Calculated properties

[r2SCAN meta-GGA] MnFe3Al4 in P4/mmm, No. 123, (103) facet: work function Φ = 4.50 eV
[r2SCAN meta-GGA] Pt4Cu3Ge in P4/mmm, No. 123: magnetic moment = 0.00 μB/atom
[r2SCAN, against HSE06's band edges] wurtzite-stannite Cu2CdSiSe4, H in an interstitial position: donor level below the CBM = 0.74 eV, min(ET − EV, EC − ET) for the deepest defect level = 0.74 eV, acceptor charge transition level referenced to the VBM = 0.83 eV, formation energy of interstitial H⁺ with the Fermi level at the valence band maximum = 1.05 eV
[r2SCAN meta-GGA] AgAl3Sb2Te2 in P-4m2, No. 115: magnetic moment = 0.00 μB/atom
[r2SCAN meta-GGA] Sc5Ge2 in C2/c, No. 15, (11-3) facet: surface energy γ = 1.38 J/m2
[r2SCAN meta-GGA] Co2O(PO4) in I41/amd, No. 141: formation energy per atom = -1.75 eV per atom
[r2SCAN meta-GGA] Li4RhIn in P21/m, No. 11: volume = 15.4 Å^3/atom
[r2SCAN meta-GGA] HgZnTe2 in P-4m2, No. 115: bulk modulus B0 = 45 GPa
[r2SCAN meta-GGA] Ni19Ge12 in C2: average vacancy-set energy = 0.62 eV
[r2SCAN meta-GGA] Sr7Mn6O19 in C2/m: volumetric mass density = 5.31 g/cc, E_hull (compound itself excluded from the hull) = 5 meV atom⁻¹, E_coh = 5.34 eV per atom
[HSE06 with spin-orbit coupling where it matters, at 300 K] tri-alpha-PbO2-type ZnTa2O6: electron density-of-states effective mass (HSE06) = 3.73 mₑ
[r2SCAN meta-GGA] Fe11Rh5 in P4/mmm, No. 123: bulk modulus B0 = 205 GPa
[r2SCAN meta-GGA] Gd5Pt2Sb in I4/mcm, No. 140: surface energy of the most stable facet and termination = 0.76 J/m2
[r2SCAN meta-GGA] UIrAl in P-62m, No. 189: magnetic moment = 0.00 μB/atom; vs experiment: saturation moment per atom = 0.32 μB (magnetization)
[HSE06 hybrid DFT] Ba3AlP3 in Cmce, No. 64: calculated Eg (direct) = 1.39 eV, bandgap calculated with spin–orbit coupling (SOC) = 1.34 eV
[r2SCAN meta-GGA] Pd5Pt5In2 in C2/m: formation energy per atom = -0.32 eV per atom
[r2SCAN meta-GGA] Ti3Ta2C4 in C2/m, No. 12, (201) facet: surface energy γ = 2.66 J/m2
[r2SCAN meta-GGA] As in R-3m, No. 166, NSP calculation: formation energy per atom = 0.00 eV per atom; vs experiment: As (γ, yellow, cubic): formation enthalpy = 0.152 eV/atom (298 K, relative to gray alpha As)
[r2SCAN meta-GGA] CaPt3Ag2 in P6/mmm: volume = 19.0 Å^3/atom
[G0W0 from r2SCAN] alacranite (As8S9), start: r²SCAN: minimum direct G0W0 band gap (r2SCAN starting point) = 2.84 eV, smallest vertical gap minus band gap by single-shot GW on r2SCAN orbitals = 0.00 eV
[r2SCAN+rVV10] pyrochlore Lu2Ti2O7 in Fd-3m, (100) surface (remark: a learned potential puts a cut that couldn't be used 0.24 J/m² lower): semilocal electron affinity χ = E_vac − EC = 3.92 eV, IE (semilocal DFT) = 7.01 eV
[r2SCAN meta-GGA] FeB-type YPt in Pnma, No. 62, (001) facet: work function Φ = 3.18 eV
[a search for hops corrected in HSE06 (with a learned potential, which alone relaxed some or all structures)] tetragonal SrHfO3 in I4/mcm: HSE06 migration barrier of interstitial Cu along the lowest-energy path = 0.864 eV
[r2SCAN meta-GGA] Ta2Se in C2/m, No. 12, (001) facet: adsorption energy of intact H2O (r²SCAN) = -0.70 eV